Calculated properties

Formula; Symmetry; Case; Functional; Result; experiment
C2 Ta1 V2; R-3m; Cu interstitial (Cuᵢ); r2SCAN; change of the cell's net moment with one Cu atom added 0.00 μB; -
rock-salt PbTe; Fm-3m; -; HSE06; "theoretical least direct gap 1.16 eV; theoretical band gap with spin-orbit coupling 0.21 eV"; smallest direct gap = 0.32 eV (rocksalt, 300 K, direct), band gap = 0.32 eV (rock salt, 300 K, earlier experiment)